Simulation summary

According to LDA (VWN), trigonal ordered Ga₀.₅Al₀.₅N (#156) has a computed band gap Eg of 2.9 eV.
Measurements on unstrained ZrTiO4 (alloy, Pbcn) find a band gap of 3.65 eV (diffuse reflectance at room temperature). At the PBE level, ZrTiO4 (Cmmm) (+3% uniaxial strain along [001]) shows a computed smallest direct gap of 2.259 eV.
According to PBE+D3(BJ), rhombohedral BiSb₃Se₄Te₂ (#160) has a crystallographic density Dx of 6.704 g/cm³, a nearest-neighbor distance averaged over all atoms of 2.928 Å, a lattice parameter along the a axis of 4.138 Å, a lattice constant c of 57.40 Å and a Bi-site bond length averaged over the 6 nearest neighbours of 2.958 Å.
At the PET-OMAD-S (machine-learned potential) level, Nb2Ti3W3N8 (P3m1) (+3% biaxial strain in the (0001) plane, other dimensions held) shows an E(ε) − E(0) of 36.20 meV atom⁻¹ and a mean in-plane normal stress in the tension-positive convention of 18.15 GPa.